Computed values

Calculations on MgZn2O3 in Cmc21 with DFT-LDA yield a maximum first-shell O–neighbour separation r_max of 1.959 angstrom.
Calculations on a sheet of ZrSSe with HSE06 hybrid DFT (remark: doubtful) yield a CBM depth below vacuum of 4.88 eV.
With DFT-LDA, we obtain for In2TeSe in R3m (remark: doubtful) an elastic constant C44 of 9.84 GPa and a Poisson's ratio from the Hill-averaged bulk and shear moduli of 0.280.
Calculations on a free-standing 2D crystal of Al₄Te₂SeS with PBE0@PBE (remark: doubtful) yield a VBM depth below vacuum of 5.72 eV.
Calculations on EuPbTi₂O₆ in I-42m with DFT-LDA yield a V/N of 11.5 A^3/atom.
Calculations on Ba₂SnZrO₆ in P4/mmm with GGA-PBE yield a Hill shear modulus of 90.94 GPa, a Young's modulus (Voigt–Reuss–Hill average) of 223.0 GPa, an elastic constant C11 of 258.0 GPa, an elastic constant C12 of 73.40 GPa and an elastic constant C13 of 74.04 GPa.
With PW91, we obtain for CuZn2O3 in Imm2 a mean density of states in a window of roughly ±0.2 eV centred on EF of 0.768 states/eV per atom and a largest single-site spin moment (m_max) of 0.000 μB.
With GGA-PBEsol, we obtain for ordered Ge₀.₅Si₀.₅O₂ in C2 (on the lattice of SnSiO4) a hole effective mass mh* harmonically averaged over directions of 1.495 m_e.
Calculations on K₃AgCr₂O₈ in P-3m1 with HSE06 hybrid DFT yield a calculated band gap of 3.64 eV.
Calculations on TaVO₄ in Pmn2₁ with GGA-PBEsol yield a density of 7.493 g/cm³, an average distance from each atom to its closest neighbor of 1.914 angstrom, an a-axis length of 3.007 angstrom, a lattice constant b of 9.349 angstrom, a cell parameter along the c axis of 4.666 angstrom and an average V-site bond length (6 nearest neighbors) of 1.990 angstrom.
Calculations on CuP₂SbSe₆ in P-31c (+1.6% biaxial strain in the (11-20) plane, other dimensions held) with PBE+D3(BJ) yield an average distance from each atom to its closest neighbor of 2.301 angstrom, a shortest Se–neighbor distance in the first coordination shell of 2.192 angstrom and a maximum first-shell Se–neighbour separation r_max of 2.240 angstrom.
Calculations on ZrV4C3 in P63/mmc (at 5 GPa) with GGA-PBEsol yield a mean density of states in a window of roughly ±0.4 eV centred on EF of 0.673 states/eV per atom.
With DFT-LDA, we obtain for ordered W₀.₅Mo₀.₅O₃ in Imma (+0.5% biaxial strain in the (100) plane) an E(ε) − E(0) of 1.070 meV atom⁻¹ and a half-trace of the in-plane stress tensor (compression negative) of 2.466 GPa.
Calculations on W2MoN3 in Amm2 with MACE-MPA-0 (machine-learned potential) yield a bulk modulus K of 455 GPa.
Calculations on 3R-niobium(IV) sulfide with DFT-LDA yield a mean density of states in a window of roughly ±0.2 eV centred on EF of 0.842 states/eV per atom and an average Fermi velocity of 2.640 10⁵ m/s.
With SCAN, we obtain for Pb3F5Br in Cmc21 (at 4.5 GPa) a calculated band gap of 3.84 eV.
With DFT-LDA, we obtain for Sn₄SSe₂Te in Pmm2 a calculated band gap of 0.00 eV.
With DFT-LDA, we obtain for CrPbO₄ in Cmmm (+1% biaxial strain in the (001) plane) a mean density of states in a window of roughly ±0.2 eV centred on EF of 0.394 states/eV per atom, a spin polarization near the Fermi level of 91.51 % and a largest single-site spin moment (m_max) of 1.854 μB.
Calculations on HfWO₅ in Pm (-2% biaxial strain in the (001) plane) with GGA-PBEsol yield a calculated smallest direct gap of 0.830 eV.
With GGA-PBE, we obtain for ordered Si₀.₅Sn₀.₅ in Imm2 a bulk modulus K of 51 GPa.
With DFT-LDA, we obtain for AlZrCN in P4/mmm (-1.5% biaxial strain in the (001) plane) a mean density of states in a window of roughly ±0.2 eV centred on EF of 0.247 states/eV per atom.
With PBE0@PBE, we obtain for LiBiO₂ in P4mm (+4.5% biaxial strain in the (100) plane, other dimensions held) (remark: doubtful: the step to a band edge, which was taken from another method's bands, may not hold here) a calculated smallest direct gap of 3.160 eV.
Calculations on Mg₃CuO₄ in Pm-3m with GGA-PBEsol yield a mean density of states in a window of roughly ±0.4 eV centred on EF of 0.171 states/eV per atom.
Calculations on Zr₄C₃N in R-3m (-0.75% biaxial strain in the (0001) plane) with GGA-PBEsol yield a (0001) out-of-plane strain of 0.425 %.
Calculations on CuBiOTe in P4/nmm (-1% biaxial strain in the (001) plane) with r2SCAN meta-GGA yield an a-axis length of 3.990 angstrom, a cell parameter along the c axis of 9.744 angstrom, a density of 8.909 g/cm³, an average distance from each atom to its closest neighbor of 2.496 angstrom, a shortest Bi–neighbor distance in the first coordination shell of 2.346 angstrom and a maximum first-shell Bi–neighbour separation r_max of 2.346 angstrom. Experiment gives unstrained CuBiOTe (P4/nmm) a = 4.039, c = 9.527 Å (293 K, neutron powder diffraction).
Calculations on MoCrB₈ in C2/m with PET-OMat-S (machine-learned potential) yield a bulk modulus K of 256 GPa.
With SevenNet-0 (machine-learned potential), we obtain for CoAuSi₂ in Pmn2₁ (remark: doubtful: it relaxed to a cell whose proportions differ from the given one's by over 8%) a formation energy per atom of -0.16 eV atom⁻¹.
Calculations on LuGaAl₂O₆ in R3 (+2.4% biaxial strain in the (10-10) plane) with HSE06@PBE yield a calculated smallest direct gap of 5.223 eV.
With PET-MAD-S 1.6 (machine-learned potential), we obtain for RuNi in R-3m (+1.5% biaxial strain in the (0001) plane) an E(ε) − E(0) of 9.441 meV atom⁻¹ and a half-trace of the in-plane stress tensor (compression negative) of 8.020 GPa.
With HSE06@PBE, we obtain for Cs₆OCl₄ in R-3c (+2% biaxial strain in the (0001) plane, other dimensions held) a calculated smallest direct gap of 3.264 eV.
Calculations on Li4Cl3Br in Cmmm with revPBE yield a formation energy per atom of -1.68 eV atom⁻¹.
Calculations on YSc₂InN₄ in I-4m2 with vdW-DF (remark: doubtful: it includes the strain energy of another functional's geometry) yield a formation energy per atom of -1.54 eV atom⁻¹.